C6Cl10 (P21/c): theory against experiment

### Volume
| source | value | notes |
|---|---|---|
| r2SCAN+rVV10 | 19.99 Å³/atom | calculated |
| measured | 20.72 Å³/atom | 193 K, diffraction |